{"compound": "HgZn7S8", "space_group": "P3m1", "method": "PBEsol+U", "me* [m_0]": 0.18}
{"compound": "Si3N", "space_group": "P6322, #182", "method": "r2SCAN", "density [g/cm³]": 3.339, "mean nearest-neighbour (NN) spacing [angstrom]": 2.133, "lattice constant a [angstrom]": 5.294, "lattice constant c [angstrom]": 4.027, "mean Si-site bond distance (CN = 2) [angstrom]": 2.133}
{"compound": "Sc3Rh2Ag", "space_group": "P4/mmm, #123", "method": "MACE-MPA-0 (machine-learned potential)", "average volume per atom [Å3/atom]": 18.0}
{"compound": "HfSnSe2Te2", "space_group": "P-3m1, #164", "method": "rev-vdW-DF2", "average volume per atom [Å3/atom]": 28.9}
{"compound": "Al4N3P", "space_group": "P3m1, #156", "system": "at 12 GPa", "method": "PBEsol", "average volume per atom [Å3/atom]": 11.6}
{"compound": "Ir5Cd", "space_group": "P4/mmm, #123", "method": "optB88-vdW", "average volume per atom [Å3/atom]": 15.3}
{"compound": "epsilon-TiO", "system": "+1.5% biaxial strain in the (0001) plane", "method": "PBEsol", "lowest q = 0 optical phonon frequency ν_opt (minus sign if imaginary) [cm^-1]": 250.5}
{"compound": "Ca2FeO2F2", "space_group": "I4/mmm, #139", "method": "PET-OMat-S (machine-learned potential)", "average volume per atom [Å3/atom]": 13.4}
{"compound": "double perovskite NaLa2TaO6", "method": "r2SCAN", "remark": "without LO-TO splitting", "highest phonon wavenumber at q = 0 (without LO–TO splitting) [cm^-1]": 737}
{"compound": "SrFe2C2", "space_group": "I4/mmm, #139", "method": "optB88-vdW", "theoretical E_gap [eV]": 0.00}
{"compound": "InSnF5", "space_group": "Immm", "system": "-0.75% biaxial strain in the (001) plane", "method": "PBEsol", "average volume per atom [Å3/atom]": 20.1}
{"compound": "WF3", "space_group": "C2/m, #12", "method": "r²SCAN+rVV10", "average nearest-neighbor distance around W (CN = 6) [angstrom]": 2.054}
{"compound": "GeC", "space_group": "P-6m2, #187", "system": "-1% biaxial strain in the (0001) plane", "method": "GFN1-xTB (tight binding)", "remark": "without LO-TO splitting", "highest phonon wavenumber at q = 0 (without LO–TO splitting) [cm^-1]": 914}
{"compound": "TaV2MoO6", "space_group": "R3, #146", "system": "at 7.5 GPa", "method": "PBEsol", "remark": "doubtful: it relaxed to a cell whose proportions differ from the given one's by over 8%", "average volume per atom [Å3/atom]": 10.0}
{"compound": "Rb2ZrClI2Br3", "space_group": "Fmm2, #42", "method": "HSE06", "theoretical E_gap [eV]": 3.31}
{"compound": "Sr2RhAl", "space_group": "R3m, #160", "method": "HISS+SOC", "theoretical E_gap [eV]": 0.00}
{"compound": "CaCd2ZnTe4", "space_group": "R3m, #160", "method": "PBEsol", "theoretical Eg^dir [eV]": 0.948}
{"compound": "MgBe2Zn2Se5", "space_group": "R3m, #160", "system": "on the lattice of MgBe2Zn2S5", "method": "r2SCAN", "mean nearest-neighbour (NN) spacing [angstrom]": 2.231, "mean distance between the Se site and its first-shell neighbors [angstrom]": 2.261}
{"compound": "Mn2CoAl", "space_group": "F-43m, #216", "system": "+0.5% uniaxial strain along [001]", "method": "PBEsol", "remark": "doubtful", "highest spin magnetic moment among all atomic sites [Bohr magnetons]": 2.407, "strain energy [meV/atom]": 0.167, "uniaxial stress σ (positive in tension) [GPa]": 0.951}
{"compound": "Sr2ScO3Cl", "space_group": "P4/nmm, #129", "system": "-1.5% uniaxial strain along [110]", "method": "r²SCANh", "theoretical Eg^dir [eV]": 5.619}
{"compound": "NbAl3", "space_group": "P4/mmm, #123", "method": "HSE06", "average volume per atom [Å3/atom]": 16.6}
{"compound": "LaYO3", "space_group": "R-3", "method": "PBEsol", "static dielectric constant κ": 19.1, "experiment": "LaYO3 (Pnma): static permittivity 29 (film, La2O3 and Y2O3 combined 1:1)"}
{"compound": "Sn2Ge7Si3", "space_group": "P3m1, #156", "system": "+3% shear strain between [1-100] and [11-20]", "method": "PBEsol", "remark": "without LO-TO splitting", "highest phonon wavenumber at q = 0 (without LO–TO splitting) [cm^-1]": 440}
{"compound": "BN", "space_group": "Fmm2", "system": "+4.5% shear strain between [001] and [100]", "method": "HSE06", "theoretical Eg^dir [eV]": 5.920, "experiment": "BN (hexagonal (layered), P63/mmc): smallest direct gap 6.42 eV (film, 300 K, photocurrent excitation spectroscopy)"}
{"compound": "TiWB", "space_group": "Cmcm, #63", "method": "PBEsol", "lowest q = 0 optical phonon frequency ν_opt (minus sign if imaginary) [cm^-1]": 148.4, "total EPC strength λ": 0.287, "mean free path of electrons at 300 K [nm]": 9.913}
{"compound": "ordered In0.6Al0.4P0.8Sb0.2", "space_group": "R3m, #160", "method": "PET-OMat-S (machine-learned potential)", "formation enthalpy [eV per atom]": -0.28}
{"compound": "PbSiO3", "space_group": "Pm-3m, #221", "method": "HSE06", "density [g/cm³]": 9.284, "mean nearest-neighbour (NN) spacing [angstrom]": 2.003, "lattice constant a [angstrom]": 3.700, "mean Pb-site bond distance (CN = 12) [angstrom]": 2.617, "experiment": "PbSiO3 (phase not stated): density 6.49 g/cm³ (given as specific gravity)"}
{"compound": "Ba3Hf2PbO9", "space_group": "P-3m1", "method": "PBEsol", "lowest q = 0 optical phonon frequency ν_opt (minus sign if imaginary) [cm^-1]": 49.08, "mean electronic dielectric constant ε∞": 5.001, "polarization-averaged long-wavelength refractive index": 2.236, "extraordinary minus ordinary refractive index": -0.003}
{"compound": "Mo3N2", "space_group": "R-3c, #167", "method": "HSE12", "average volume per atom [Å3/atom]": 11.0}
{"compound": "Ba5AsP7", "space_group": "Cm", "method": "r2SCAN", "remark": "without LO-TO splitting", "highest phonon wavenumber at q = 0 (without LO–TO splitting) [cm^-1]": 423}
{"compound": "Ca2PdH4", "space_group": "I4/mmm, #139", "method": "HSE06", "theoretical Eg^dir [eV]": 1.345}
{"compound": "Ti3Mn3Ir2RhSn3", "space_group": "Imm2, #44", "method": "r2SCAN", "average nearest-neighbor distance around Ir (CN = 8) [angstrom]": 2.681}